Simulation summary

Compound	Symmetry	System	Theory	Remark	Result	observed
W2NbReS8	-	sheet	MACE-MPA-0 (machine-learned potential)	-	E_mix (reference: WReS4 and WNbS4 sheets of the same type) -14.02 meV per atom	-
Pd4S(100) surface	P-42_1c, tetragonal	5.2 Å slab	DFT (PBE)	-	⟨dNN⟩ 2.293 angstrom; film thickness measured between the outermost atomic centers 4.275 angstrom; minimum distance between any two atoms 2.278 angstrom	-
L10 FePd(110) surface	-	3.8 Å slab	BLYP	-	magnetic moment 1.7 Bohr magnetons per atom	-
Li2HfMoO6	R3	W substituting for Mo, 1 in 4	HSE06@PBE	-	calculated width of the largest electronic gap close to EF 4.340 eV; calculated energy separation between the highest filled and lowest empty states 4.340 eV	-
LiAg2Cd(110) surface	Fm-3m, cubic	9.1 Å slab	PET-OMat-S (machine-learned potential)	-	E_surf 0.6 J m-2	-
FeCoNi6	P4/mmm, tetragonal	neutral cobalt antisite on the nickel site (next to 4 Fe and 8 Ni), 32 atoms per supercell	DFT (r2SCAN)	-	D(E) averaged from about 0.4 eV below to about 0.4 eV above EF 0.793 states/eV per atom; spin polarisation in the vicinity of the Fermi level -66.20 %; net μ_spin per cell 38.28 Bohr magnetons; maximum spin magnetic moment on a single atom 3.120 Bohr magnetons	-
TiO2	P3221	-	rigid-ion Morse (force field)	-	cell volume per atom 19 Å^3/atom	TiO2 (P42/mnm): volume = 10.40 Å³/atom (diffraction)
In4GaSb5	R3m	(11-20) surface, 9.3 Å film	PBE+D3(BJ)	-	IP 4.6 eV	-
Ga8Te3SeS4	-	sheet	HSE06@PBE	doubtful	conduction band minimum below the vacuum level 3.5 eV	-
AuAg9In2	P4/mmm, tetragonal	neutral gold interstitial, 24-atom supercell, elemental reference states	revPBE+D3(BJ)	doubtful: it includes the strain energy of another functional's geometry	ΔEf 3.7 eV	-
CoRuAl2	P4/mmm	(110) surface, 4.1 Å film	PW91	-	D(E) averaged from about 0.2 eV below to about 0.2 eV above EF 1.409 states/eV per atom	-
MoTe2	P21/m	-	DFT-LDA	doubtful: it includes the strain energy of another functional's geometry	formation energy -0.3 eV per atom	formation enthalpy = -84 kJ/mol (powder, 298.15 K, quoted from O'Hare and Hope)
MgSc2V2Cd	Cmmm	(100) surface, 5.7 Å film	DFT (PBEsol)	-	D(E) averaged from about 0.2 eV below to about 0.2 eV above EF 1.115 states/eV per atom	-
Ge2SiN4	Cc, monoclinic	neutral germanium-site vacancy (site 1 of 2), 28 atoms per supercell	DFT (PBEsol)	doubtful	maximum spin magnetic moment on a single atom 0.492 Bohr magnetons	-
As4P3I3	Cm, monoclinic	sheet, 1L nanosheet	RPBE+D3	doubtful	conduction band minimum below the vacuum level 4.8 eV	-
HfSeTe	P3m1	sheet, 1 layer	vdW-DF-C09	-	E_vac − EF 4.9 eV	-
Sr2Pb3	P4/mbm, tetragonal	-	DFT (PBE)	-	a-axis length 8.431 angstrom; unit cell dimension c 5.025 angstrom; density ρ 7.409 g cm⁻³; ⟨dNN⟩ 3.277 angstrom; minimum distance between any two atoms 3.089 angstrom	a = 8.367, c = 4.883 Å
Sb2S3	Pnma, orthorhombic	sheet, 2L	PBE+D3(BJ)	-	calculated minimum direct band gap 1.341 eV	bulk Sb2S3 (Pnma): smallest direct gap = 1.72 eV (single crystal, optical absorption)
HfZrGe2O8	I-4, tetragonal	neutral hafnium antisite on the germanium site (site 2 of 2), 24-atom supercell, elemental reference states	DFT (PBE)	doubtful	ΔEf -4.9 eV	-
KGdOSe(11-20) surface	R3m, rhombohedral	7.7 Å slab	DFT (PBE)	-	E_surf 0.2 J m-2	-
WZ GaAs(11-20) surface	-	4.0 Å slab	DFT (PBEsol)	-	conduction band minimum below the vacuum level 3.8 eV	GaAs (F-43m): electron affinity = 4.07 eV (p-type)
2H-NbS2	P63/mmc	sheet, 3 layers	vdW-DF-C09	-	D(E) averaged from about 0.2 eV below to about 0.2 eV above EF 0.859 states/eV per atom	-
Pb	-	(0001) film, thickness ≈ 15 Å	DFT (r2SCAN)	-	D(E) averaged from about 0.2 eV below to about 0.2 eV above EF 0.674 states/eV per atom	-
CoB(100) surface	Pnma, orthorhombic	7.6 Å slab	DFT (PBEsol)	-	E_vac − EF 4.4 eV	-
CsCl-type BeCo	-	copper-on-beryllium substitution, 1/16 substitution	DFT (r2SCAN)	-	substitutional energy 1.7 eV	-
TiSi	-	(100) film, ≈7 Å thick, Ti → Zr substitution at the outermost Ti sites	optB86b-vdW	-	calculated energy band gap 0.0 eV	-
α-Ta	-	-	DFT (PBE)	-	cell volume per atom 18 Å^3/atom	volume = 18.06 Å³/atom (diffraction)
MoReS3Se	Pm, monoclinic	sheet, 1L nanosheet	r2SCAN+D3(BJ)	-	⟨dNN⟩ 2.401 angstrom; z_max − z_min of the atomic positions 3.388 angstrom; a-axis length 3.165 angstrom; cell length b 5.555 angstrom	-
cubic HgTe	F-43m, cubic	-	DFT (PBE)	-	cell volume per atom 37 Å^3/atom	volume = 33.70 Å³/atom (diffraction)
P	-	sheet	WC	-	IP 6.0 eV	-
A15 V3Si	-	iron-on-vanadium substitution, 1/24 substitution	r2SCAN+rVV10	doubtful: it includes the strain energy of another functional's geometry	substitutional energy 0.1 eV	-
NbMoSe4	Cm, monoclinic	sheet, 1L nanosheet	DFT-LDA	doubtful: it includes the strain energy of another functional's geometry	formation energy -0.7 eV per atom	-